Computed values

compound	symmetry	system	experiment	method	result
defect chalcopyrite CdAl2S4	-	start: r²SCAN	optical gap 3.94 eV (assuming a direct transition, at 85 K, from optical transmittance and reflectance, on a single crystal)	G0W0@r2SCAN	least direct gap by G0W0 from r2SCAN 4.64 eV; excess of the least direct gap over the band gap by G0W0 from r2SCAN 0.04 eV
Ag2HgGeSe4	I-42m	-	-	hybrid DFT (HSE06)	calculated band gap 0.49 eV
MgSc2Te4	Fd-3m	-	-	DFT (r2SCAN)	density 4.67 g/cm³; energy above competing phases 4 meV/atom; cohesive energy 4.02 eV/atom
MgZnSnO4	P4122	-	-	G0W0 with the Bethe-Salpeter equation (from r2SCAN)	energy of the lowest direct exciton by G0W0 and the Bethe-Salpeter equation 4.64 eV; calculated binding energy of the exciton that the optical gap counts 0.27 eV
Y3P2S	Immm	(103) facet	-	DFT (r2SCAN)	adsorption energy of whole H2 in r2SCAN -0.18 eV
YCu2P2	P-3m1	-	-	DFT (r2SCAN)	shear modulus 47 GPa; Young's modulus 123 GPa
AuRuTe4	P2/m	(10-2) facet	-	DFT (r2SCAN)	surface energy 0.49 J/m²
La4CoSi5O18	Pm	-	-	DFT (r2SCAN)	shear modulus 28 GPa; Young's modulus 71 GPa
Ti2IrGa3	P63/mmc	no spin	-	DFT (r2SCAN)	energy of formation -0.57 eV per atom
SnGe2Si	I-42d	interstitial Co	-	r2SCAN, against HSE06's band edges	defect's donor level, below the conduction-band bottom 0.43 eV; defect's acceptor level, above the valence-band top 0.73 eV; defect's deepest level, from the nearer band edge 0.43 eV
ZrAl8C7	R-3m	-	-	hybrid DFT (HSE06)	calculated band gap 0.42 eV
ScSnH	P-6m2	(11-20) surface	-	DFT (r2SCAN)	surface energy 0.96 J/m²
Mn3CoB4	Pm	-	-	DFT (r2SCAN)	shear modulus 176 GPa; Young's modulus 430 GPa
CsBa2Nb3O10	P4/mmm	-	optical gap 3.25 eV (with about 10% of Ba₃Nb₅O₁₅ in the sample, at an unstated temperature, by diffuse reflectance, on a powder)	hybrid DFT (HSE06)	calculated band gap 2.77 eV
NiPdGe	P4/nmm	(001) facet	-	DFT (r2SCAN)	adsorption energy of H2O by r2SCAN -0.36 eV; adsorption energy of NH3 by r2SCAN -0.64 eV; adsorption energy of H2O less that of NH3 by r2SCAN 0.287 eV
NdMnO4	I41/amd	-	-	r2SCAN+U	shear modulus 40 GPa; Young's modulus 110 GPa
Zn12SnGe5O24	P1	(1-10) facet	-	DFT (r2SCAN)	surface energy 1.09 J/m²
OsMo7S16	Amm2	-	-	r2SCAN+rVV10	shear modulus 36 GPa; Young's modulus 89 GPa
orthorhombic ZnSnN2	Pna21	-	-	hybrid DFT (HSE06)	calculated band gap 1.34 eV
InAl2P3	Cc	-	-	HSE06+D3	volume 21.3 Å³ per atom
Sr3CaMn3TiO12	Pma2	-	-	hybrid DFT (HSE06)	largest atomic moment 2.53 μB; magnetisation 0.00 T; lead of parallel spins over the best other order -56 meV per magnetic atom
MgZnSn2As4	I-4	(101) facet	-	DFT (r2SCAN)	surface energy 0.64 J/m²
NaYTe2	R-3m	-	-	hybrid DFT (HSE06)	calculated least direct gap 2.98 eV; calculated band gap with spin-orbit coupling 1.54 eV
Mg2GeO4	Fd-3m	-	-	r2SCAN+U	energy of the cheapest swap of two unlike atoms 2.57 eV